First-principles data

Formula	Symmetry	Case	Method	Remark	Result	measured
tetragonal Hg2AgAlTe4	I-42m, tetragonal	-	DFT (r2SCAN)	-	mean atomic volume 33 Å^3/atom	-
cubic NbRhGe	F-43m, cubic	uniaxial [110] strain of +1%	DFT (LDA)	-	mean atomic volume 17 Å^3/atom	-
tetragonal Co2Al3	I4/mmm, tetragonal	-	DFT-PBEsol	-	ΔH_f -0.5 eV per atom	-
CaScCu2Ge2	P-3m1	-	DFT (r2SCAN)	-	lattice parameter a 4.213 Å; unit cell dimension c 7.101 Å; density 5.437 g cm⁻³; average nearest-neighbor distance 2.618 Å	-
ScIrGa2	Cmcm	+1.5% uniaxial strain along [010]	PET-OMat-S (machine-learned potential)	-	strain energy 1.420 meV/atom; σ_uniaxial (tensile > 0) 1.755 GPa	-
MoAs	P-6m2	-	SevenNet-0 (machine-learned potential)	-	mean atomic volume 16 Å^3/atom	-
rhombohedral CdSnS3	R-3, rhombohedral	-	r2SCAN+SOC	doubtful: it includes the strain energy of another functional's geometry	ΔH_f -0.6 eV per atom	-
cubic TiRe2Mo	Fm-3m, cubic	-	DFT-PBEsol	-	bulk resistivity at room temperature 13 micro-ohm cm	-
monoclinic Fe2Ga2Si	C2/m, monoclinic	-	DFT (r2SCAN)	-	calculated electronic band gap 0.0 eV	-
cubic ErAu5	F-43m, cubic	-	SevenNet-0 (machine-learned potential)	-	ΔH_f -0.4 eV per atom	-
rhombohedral Li4NBr	R-3m, rhombohedral	-	hybrid DFT (HSE06)	-	calculated electronic band gap 2.8 eV	-
Ag2GaAl2	P-3m1	-	hybrid DFT (HSE06)	-	ΔH_f 0.1 eV per atom	-
orthorhombic SnTe	Pnma, orthorhombic	-	rVV10	without LO-TO splitting	highest phonon wavenumber at q = 0 (without LO–TO splitting) 132 cm⁻¹	-
Ca3NSb	Pm-3m	at 4.5 GPa	DFT-PBEsol	without LO-TO splitting	highest phonon wavenumber at q = 0 (without LO–TO splitting) 360 cm⁻¹	-
CsIrS2	R-3m	-	DFT (r2SCAN)	without LO-TO splitting	highest phonon wavenumber at q = 0 (without LO–TO splitting) 341 cm⁻¹	-
orthorhombic InGa3SbAs3	Amm2, orthorhombic	-	SevenNet-l3i5 (machine-learned potential)	-	softest optical mode frequency at q = 0 (negative if unstable) 51.49 cm⁻¹	-
monoclinic CsRbIn2I4	C2, monoclinic	-	rSCAN	doubtful: it includes the strain energy of another functional's geometry	ΔH_f -1.2 eV per atom	-
cubic LuNi4Al	F-43m, cubic	-	DFT (r2SCAN)	-	density of states within about 0.2 eV of the Fermi energy 0.737 states/eV per atom; direction-averaged ω_p 3.821 eV; (ρλ)_avg over directions 10.53 10⁻¹⁶ Ω m²	-
tetragonal SrN2	I4/mmm, tetragonal	-	DFT (r2SCAN)	without LO-TO splitting	highest phonon wavenumber at q = 0 (without LO–TO splitting) 1583 cm⁻¹	-
NaSrHgBi	F-43m	-	vdW-DF2	-	mean atomic volume 34 Å^3/atom	-
tetragonal TaTi3CN3	P4mm, tetragonal	-	DFT-PBEsol	-	mean atomic volume 10 Å^3/atom	-
orthorhombic MoP	Pnma, orthorhombic	-	hybrid DFT (HSE06)	doubtful: it includes the strain energy of another functional's geometry	ΔH_f -0.6 eV per atom	-
cubic MgO2	Pa-3, cubic	(001) plane strained biaxially by -1.5%	MACE-MPA-0 (machine-learned potential)	-	mean atomic volume 10 Å^3/atom	-
monoclinic Lu2InSn3O6	C2/m, monoclinic	-3% equibiaxial strain in (010), other strain components zero	DFT-PBEsol	-	softest optical mode frequency at q = 0 (negative if unstable) 27.63 cm⁻¹	-
orthorhombic BaZnGa	Imm2, orthorhombic	lattice parameters set to SrZnGa values	DFT (r2SCAN)	-	bulk resistivity at room temperature 100 micro-ohm cm	-
tetragonal TaP	I4_1md, tetragonal	uniaxial [001] strain of -3.6%	DFT (r2SCAN)	-	average strain perpendicular to the loading direction 0.938 %	-
TaGe2	P6222	+0.75% shear strain between [0001] and [1-100]	hybrid DFT (HSE06)	-	softest optical mode frequency at q = 0 (negative if unstable) 68.30 cm⁻¹	-
tetragonal SrCaTi2N4	P4mm, tetragonal	-	DFT (r2SCAN)	-	lattice parameter a 3.839 Å; unit cell dimension c 7.621 Å; density 4.132 g cm⁻³; average nearest-neighbor distance 2.047 Å	-
Y2Fe4SiGe3	Amm2	-	DFT (r2SCAN)	doubtful: it relaxed to a cell whose proportions differ from the given one's by over 8%	ΔH_f -0.5 eV per atom	-
SiBiTe3	R-3	-	rVV10	-	bulk modulus K 26 GPa	-
tetragonal MoPt4	I4/m, tetragonal	-	PET-OMat-S (machine-learned potential)	-	mean atomic volume 15 Å^3/atom	-
monoclinic ZrS2	C2/m, monoclinic	-	DFT (r2SCAN)	without LO-TO splitting	highest phonon wavenumber at q = 0 (without LO–TO splitting) 400 cm⁻¹	ZrS2 (P-3m1): highest zone-centre phonon = 335 cm⁻¹ (Raman at room temperature)